Calculated properties

rhombohedral ZnPrPO [R-3m, No. 166]; DFT (PBEsol); ρ 6.229 g/cc; mean nearest-neighbour distance 2.354 angstrom; length of lattice vector a 3.914 angstrom; c-axis length 30.52 angstrom; ⟨d⟩ from the Pr site to its 4 NNs 2.335 angstrom [experiment: a = 3.986, c = 31.054 Å]
trigonal ZnCdS2 [P3m1, No. 156]; Stillinger-Weber (force field); lowest zone-center optical phonon frequency (negative if imaginary) 98.30 1/cm
hexagonal Ca2Y2CBi2 [P-6m2, No. 187]; DFT (PBEsol); mean atomic volume 29.3 Å3/atom
CdMnSe2 [Pm], +2% biaxial strain in the (100) plane; PBE0; magnetization M 0.00 μ_B/atom
monoclinic Zn3MnP2O9 [C2/m, No. 12]; r2SCAN meta-GGA; magnetization M 0.00 μ_B/atom
InGaAl2P4 [R3m], +1.5% biaxial strain in the (10-10) plane, other dimensions held; GFN1-xTB (tight binding); ΔE vs. the undeformed cell 5.163 meV/atom; mean in-plane stress (negative in compression) 2.344 GPa
trigonal Te [P3121, No. 152]; DFT (PBEsol) (remark: doubtful); isotropic shear modulus μ (Hill approximation) 23.44 GPa; isotropic Young's modulus in the Voigt–Reuss–Hill (VRH) scheme 57.95 GPa; stiffness matrix element C11 53.78 GPa; stiffness matrix element C12 13.13 GPa; stiffness matrix element C13 33.74 GPa; stiffness matrix element C33 88.32 GPa [experiment: shear modulus 16 GPa (trigonal), Young's modulus 41 GPa, C11 32.57 GPa (trigonal, single crystal, 298 K), C12 9 GPa (single crystal, 293 K, ultrasonic), C13 25.7 GPa (single crystal), C33 72.2 GPa (trigonal, adiabatic)]
orthorhombic MoTi3Si4 [Pmmm, No. 47], -1.5% isotropic strain within the (010) plane; DFT (PBEsol); length of lattice vector a 3.440 angstrom; cell parameter along the b axis 4.390 angstrom; c-axis length 7.399 angstrom; ρ 5.229 g/cc; mean nearest-neighbour distance 2.522 angstrom; shortest bond length from Si to its first coordination sphere 2.514 angstrom
trigonal Zr2RuN3 [P-3m1, No. 164], at the lattice parameters of TiZr2N3; DFT (PBEsol); theoretical bandgap 0.00 eV
CdMoCl6 [R-3m]; DFT (PBE); mean density of states in a window of roughly ±0.2 eV centred on E_F 0.662 states/eV per atom; spin polarization around the Fermi energy 100 %; maximum site-projected spin moment 1.924 μ_B
monoclinic Mo2WZrSe2Te6 [Pm, No. 6], at a pressure of 2 GPa; DFT-LDA; mean atomic volume 23.3 Å3/atom
monoclinic ZrS3 [P21/m, No. 11], -1% isotropic strain within the (001) plane; rVV10 (remark: without LO-TO splitting); highest phonon wavenumber at q = 0 (without LO–TO splitting) 498 1/cm [experiment: unstrained ZrS3 (P21/m): highest zone-centre phonon 525 cm⁻¹ (Raman)]
rhombohedral Ru4GeSi3 [R3, No. 146]; DFT (PBE); theoretical direct band gap 0.277 eV
monoclinic PdPt2IrSi4 [Pm, No. 6]; DFT (PBE); E_f -0.67 eV atom⁻¹
cubic In2Ge2O7 [Fd-3m, No. 227], at a pressure of 4.5 GPa; DFT (PBE); theoretical bandgap 1.59 eV [experiment: In2Ge2O7 (C2/m) at ambient pressure: band gap 4.43 eV]
orthorhombic Ti2CN [Pmm2, No. 25]; TPSS; mean density of states in a window of roughly ±0.4 eV centred on E_F 0.306 states/eV per atom
tetragonal Al5PAs4 [I-4, No. 82], at the lattice parameters of Ga5PAs4; DFT-LDA; theoretical direct band gap 1.736 eV
HgMgS2 [P3m1]; MACE-MPA-0 (machine-learned potential); lowest zone-center optical phonon frequency (negative if imaginary) 48.85 1/cm
monoclinic V2NbHfO8 [P2, No. 3]; RPBE; mean atomic volume 12.8 Å3/atom
triclinic Li2Cs2SiO4 [P-1, No. 2]; DFT-LDA; theoretical direct band gap 3.716 eV
α-Ge3N4, -1% isotropic strain within the (0001) plane; PET-OMat-S (machine-learned potential); mean atomic volume 12.6 Å3/atom
rhombohedral NiAgCs2F6 [R-3m, No. 166]; PBE+U; E_f -2.35 eV atom⁻¹
orthorhombic HfCoLiO4 [Imma, No. 74]; r2SCAN meta-GGA; theoretical gap between occupied and unoccupied bands at the sampled k-points (may overestimate the band gap, reported as 0 below 0.1 eV) 1.57 eV
α′-Ag3In [Pm-3m]; optB88-vdW (remark: without LO-TO splitting); highest phonon wavenumber at q = 0 (without LO–TO splitting) 152 1/cm